First-principles data

formula & space group & case & functional & remark & result & observed \\
\hline
Al3GaN4 & Pm, no. 6 & - & WC & - & calculated minimum direct band gap 3.486 eV & Al3GaN4 (alloy, P63mc): band gap = 5.2 eV (film, doped, 295 K, photoluminescence) \\
Cu2AuAsTe4 & P-42m, no. 111 & - & PW91 & - & V/N 29.1 A^3/atom & - \\
ReSSe & P63mc & - & LDA & doubtful: it includes the strain energy of another functional's geometry & formation enthalpy -0.31 eV per atom & - \\
Ta2O5 & Cmmm, no. 65 & - & PBEsol & - & formation enthalpy -2.88 eV per atom & Ta2O5 (phase not stated): formation enthalpy = -2047 kJ/mol (298 K) \\
Gd2EuO3 & Imm2 & - & MACE-MPA-0 (machine-learned potential) & - & bulk modulus K 78 GPa & - \\
Al2ZnP2I2 & C2, no. 5 & -2% biaxial strain parallel to (001) & MACE-MPA-0 (machine-learned potential) & - & elastic strain energy 4.238 meV/atom; mean in-plane normal stress in the tension-positive convention -1.167 GPa & - \\
AlGaInN3 & P3m1, no. 156 & - & SevenNet-0 (machine-learned potential) & - & formation enthalpy -0.55 eV per atom & - \\
rocksalt EuS & - & under uniaxial strain of +0.8% in the [111] direction & PBE & doubtful & mean density of states in a window of roughly ±0.2 eV centred on EF 0.723 states/eV per atom; spin polarisation in the vicinity of the Fermi level 83.05 % & - \\
W2VNb & C2/m, no. 12 & - & PBE & - & bulk modulus K 237 GPa & - \\
W3NbS8 & Imm2, no. 44 & -1% biaxial strain parallel to (010) & rev-vdW-DF2 & - & mean density of states in a window of roughly ±0.4 eV centred on EF 0.285 states/eV per atom; elastic strain energy 3.430 meV/atom; mean in-plane normal stress in the tension-positive convention -2.862 GPa & - \\
FeNi & Pmmn, no. 59 & +2% biaxial strain parallel to (001) & LDA (VWN) & - & calculated band-gap energy 0.00 eV & - \\
Zn2CdMnO4 & P3m1, no. 156 & - & PBE & - & net magnetic moment μ 0.60 μ_B/atom & - \\
Hg3W & I4/mmm, no. 139 & - & PBE & - & mean density of states in a window of roughly ±0.2 eV centred on EF 0.810 states/eV per atom; average band velocity magnitude at EF 3.048 10⁵ m/s & - \\
AlCu2Ir & Cmmm, no. 65 & - & PBE & - & V/N 13.4 A^3/atom & - \\
Ge4InBi3Te10 & Pm, no. 6 & - & LAK & doubtful: it includes the strain energy of another functional's geometry & formation enthalpy -0.05 eV per atom & - \\
Fe6Nb7C8 & P6/m, no. 175 & - & PBE & - & largest single-site spin moment (m_max) 0.850 Bohr magnetons & - \\